Computed values

Ga3AsSb2 (11-20) surface [P3m1], thickness t = 8.5 Å
functional: PBEsol
mean nearest-neighbor separation: 2.540 Å
distance between the top and bottom atomic planes of the slab: 7.157 Å
shortest interatomic distance: 2.428 Å

ordered GaP0.6As0.4 (11-20) surface [R3m], thickness t = 4.0 Å
functional: r²SCAN+D4
remark: doubtful: it includes the strain energy of another functional's geometry
surface formation energy: 0.74 J/m^2

ordered Ge0.5Si2.5N4 [Pm], In-for-Si substitution (site 4 of 5), substitution level 1/10
functional: PBEsol
ΔE_sub: 6.27 eV

ordered Ge0.125Si0.875 [R3], As-for-Ge substitution, substitution level 1/4
functional: PBE
N(E) within ~0.4 eV of EF: 0.184 states/eV per atom

Sc2Ge2S5, As-for-S substitution (next to 6 Ge) in a sheet, As doping level: 20%
functional: WC
work function: 6.55 eV

NiAl2 [Immm]
functional: PBE
mean atomic volume: 13.5 Å³/atom

Ti5NiBSi2 [Amm2]
functional: PBE
N(E) within ~0.4 eV of EF: 0.927 states/eV per atom

GeSi5 (100) surface [Imm2], d_slab = 3.9 Å, hydrogen termination
functional: r2SCAN
z_max − z_min of the non-H nuclei in the slab: 1.918 Å
shortest distance between non-H atoms: 2.340 Å

NbS2Cl2 [C2/m], 2D sheet, thickness of 2 layers
functional: PBE+D3(BJ)
E_vac − E_CBM: 4.05 eV

TlInS2-II [R-3m]
functional: HSE06@PBE
theoretical band gap: 0.99 eV
measured: TlInS2 (C2/c): band gap 2.2 eV (indirect)

HfSiO4 [P21/c]
functional: PBE
heat of formation: -2.95 eV atom⁻¹
measured: HfSiO4 (I41/amd): formation enthalpy -2050 kJ/mol (powder, 298 K, drop solution calorimetry)

Au2O3 (010) surface [Fdd2], thickness t = 12.8 Å
functional: PBEsol
surface formation energy: 1.32 J/m^2

ordered Ta0.5Nb0.5C (11-20) surface [P-6m2], thickness t = 5.5 Å
functional: BLYP
N(E) within ~0.2 eV of EF: 0.275 states/eV per atom

Sn2GeSe6 [C2/m], 2D sheet, 1 layer thick
functional: PBE+D3(BJ)
heat of formation: -0.20 eV atom⁻¹

β-Ge3N4 [P63/m], neutral N vacancy (site 1 of 2), 28-atom cell
functional: rSCAN
theoretical widest gap in the density of states around EF: 1.692 eV
theoretical electronic gap between occupied and empty levels: 0.000 eV

YGaAlN3 (100) surface [P21], thickness t = 10.2 Å
functional: PBE
E_vac − E_CBM: 1.90 eV